According to GGA-PBEsol, monoclinic Ti4W3IrSi8 (Pm, monoclinic) (at 8 gigapascals) has a calculated band gap of 0.00 eV.
At the LDA level, monoclinic GaAlSe3 (Cm, monoclinic) shows a calculated band gap of 0.64 eV.
At the HSE06 level, wurtzite indium arsenide (P63mc, hexagonal) shows a calculated band gap of 0.25 eV. As measured, InAs (wurtzite, P63mc) has a band gap of 0.48 eV (nanostructure, 10 K, polarized photocurrent spectroscopy).
According to GGA-PBE, tetragonal CdSnO2 (P4mm, tetragonal) has a calculated band gap of 0.78 eV.
At the SCAN level, hexagonal carbon dioxide (CO2) (P6222, hexagonal) shows a calculated band gap of 6.96 eV.
At the revPBE level, rhombohedral Cr2VWMn4 (R-3m, rhombohedral) ((0001) in-plane biaxial strain of +1.5%) shows a calculated band gap of 0.00 eV.
At the GW (G₀W₀@PBE) level, zinc-blende BeSe (F-43m) shows a calculated band gap of 3.74 eV. In experiments on BeSe (F-43m), the band gap is 4.2 eV.
According to GGA-PBE, monoclinic SnGe3SeTe3 (Cm, monoclinic) (under biaxial strain of +2% in the (001) plane, other dimensions fixed) has a calculated band gap of 0.44 eV.
At the r²SCAN level, cubic perovskite lanthanum gallate shows a calculated band gap of 3.88 eV. Measurements on LaGaO3 (orthorhombic perovskite, Pnma) find a band gap of 4.4 eV.
According to HSE06@PBE, orthorhombic Bi2Ga2Al2O9 (Pbam, orthorhombic) has a calculated band gap of 3.93 eV.
According to PBEsol+D3, orthorhombic barium bromide has a calculated band gap of 4.39 eV.
According to LDA, monoclinic Zn3CdS2SeTe (Cm, monoclinic) ((001) in-plane biaxial strain of +0.5%) has a calculated band gap of 0.29 eV.